Calculated properties

Formula & Symmetry & Case & experiment & Functional & Remark & Result \\
\hline
Sc$_{5}$AlN$_{6}$ & P3m1 & lattice fixed to that of Ga$_{5}$AlN$_{6}$ & - & HSE06+D3(BJ)-ATM & - & computed lowest direct bandgap 4.112 eV \\
GeTi$_{3}$O$_{8}$ & C222 & - & - & optB88-vdW & - & average volume per atom 11 A^3/atom \\
Co$_{3}$Mn & Pm-3m & ε$_{biax}$ = +1% in the (001) plane & - & MACE-MPA-0 (machine-learned potential) & - & E(ε) − E(0) 1.069 meV/atom; average in-plane stress (tensile positive) 1.472 GPa \\
Sr2In2AlPb & P3m1 & +2.4% uniaxial strain along [1-100] & - & PET-MAD-S 1.6 (machine-learned potential) & doubtful: it relaxed to a cell whose proportions differ from the given one's by over 8% & average volume per atom 31 A^3/atom \\
fcc aluminum & - & - & bulk modulus 70 GPa (approximate) & PET-MAD-S 1.6 (machine-learned potential) & - & B$_{0}$ 83 GPa \\
silica & Ima2 & under uniaxial strain of +2% in the [100] direction & unstrained SiO2 (P3221): volume 13.03 Å³/atom (diffraction) & PBEsol & - & average volume per atom 18 A^3/atom \\
NiCuSn$_{3}$ & P3m1 & - & - & PBE & - & ΔH$_{f}$ 0.0 eV per atom \\
sodium ferrite & C2/m & - & NaFeO2 (Pna21): volume 13.60 Å³/atom (diffraction) & CHGNet 0.3.0 (machine-learned potential) & doubtful & average volume per atom 11 A^3/atom \\
La$_{4}$MgOS$_{6}$ & P6$_{3}$mc & lattice fixed to that of La$_{4}$MnOS$_{6}$ & - & HSEsol & - & computed VBM–CBM gap 3.8 eV \\
ordered Ta$_{0.25}$Nb$_{0.75}$O$_{2}$ & Pmmm & - & - & PBEsol & - & D(E) averaged from about 0.4 eV below to about 0.4 eV above E$_{F}$ 0.463 states/eV per atom \\
ordered Cd$_{0.8}$Zn$_{0.2}$Se & I-4m2 & under uniaxial strain of +0.8% in the [001] direction & - & PET-OMat-S (machine-learned potential) & - & average volume per atom 29 A^3/atom \\
YAg$_{4}$In & F-43m & ε$_{biax}$ = -1.5% in the (001) plane & - & PET-MAD-S 1.6 (machine-learned potential) & - & E(ε) − E(0) 3.243 meV/atom; average in-plane stress (tensile positive) -1.759 GPa \\
ordered Mg$_{0.5}$Hg$_{0.5}$Se & R3m & - & - & PET-OMat-S (machine-learned potential) & - & average volume per atom 29 A^3/atom \\
Ga$_{2}$PN & Ima2 & Ima2 ordering & - & LDA & - & average volume per atom 15 A^3/atom \\
ordered AlP$_{0.75}$As$_{0.25}$ & I-42m & ε$_{biax}$ = +1% in the (001) plane & - & PBEsol & doubtful & static dielectric constant ε$_{0}$ 11 \\
HfMoCN & R3m & - & - & optB88-vdW & - & computed VBM–CBM gap 0.0 eV \\
ordered Hf$_{0.25}$Zr$_{0.5}$Ti$_{0.25}$O$_{2}$ & I-42m & ε$_{biax}$ = -1% in the (110) plane & - & PBEsol & - & lowest zone-center optical phonon frequency (negative if imaginary) 88.30 1/cm \\
ordered W$_{0.75}$Mo$_{0.25}$Se$_{1.5}$Te$_{0.5}$ & P-6m2 & - & - & HSE06 & - & computed lowest direct bandgap 0.861 eV \\
TaSiC$_{2}$ & Pm & - & - & r2SCAN & doubtful: it includes the strain energy of another functional's geometry & ΔH$_{f}$ 0.0 eV per atom \\
W$_{3}$GeSi$_{5}$ & Cm & ε$_{biax}$ = +2.4% in the (001) plane & - & PBEsol & - & longest Si–X distance (X = first-shell neighbor) 2.726 Å; strain component in the direction normal to (001) -1.128 % \\
rhombohedral Bi2Se3 & R-3m & - & band gap 0.2 eV (trigonal layered, optical measurement) & GW (G₀W₀@PBE) & - & computed lowest direct bandgap 0.404 eV \\
Rb$_{2}$FBr & P4/mbm & under uniaxial strain of -0.5% in the [100] direction & - & PBE & - & average volume per atom 32 A^3/atom \\
ordered AlAs$_{0.25}$Sb$_{0.5}$P$_{0.25}$ & Pm & - & - & PBEsol & - & direction-averaged hole mass m$_{h}$ (harmonic mean) 0.209 m₀ \\
In4NPAs2 & Pm & -2.4% uniaxial strain along [010] & - & PET-OMAD-S (machine-learned potential) & - & average volume per atom 24 A^3/atom \\
CuGe$_{3}$Te$_{4}$ & Cmmm & external pressure of 2 GPa & - & PBE & - & lattice parameter a 8.165 Å; unit cell dimension b 11.60 Å; lattice parameter c 4.104 Å; density ρ 6.764 g cm⁻³; avg. NN distance r$_{NN}$ 2.858 Å; minimum first-shell coordination distance d$_{min}$ of Cu 2.816 Å \\
LaPd$_{2}$P$_{2}$ & I4/mmm & - & - & PBE & - & D(E) averaged from about 0.2 eV below to about 0.2 eV above E$_{F}$ 0.312 states/eV per atom \\
ordered Sc$_{0.5}$In$_{0.5}$N & R-3m & - & - & PET-OMAD-S (machine-learned potential) & - & B$_{0}$ 178 GPa \\
Li$_{3}$Mg & Fm-3m & - & - & PET-OMAD-S (machine-learned potential) & - & B$_{0}$ 19 GPa \\
ordered In$_{0.5}$Al$_{1.5}$O$_{3}$ & R-3 & - & - & PBEsol & - & Debye temperature from elastic constants 721.6 K \\
tin telluride & Fm-3m & lattice fixed to that of GeTe & - & PBE & doubtful & D(E) averaged from about 0.2 eV below to about 0.2 eV above E$_{F}$ 0.068 states/eV per atom \\
WHfO$_{4}$ & Cmmm & - & - & r2SCAN & - & D(E) averaged from about 0.2 eV below to about 0.2 eV above E$_{F}$ 0.746 states/eV per atom \\
ScInO$_{3}$ & R3c & external pressure of 3 GPa & - & PBEsol & - & average volume per atom 12 A^3/atom \\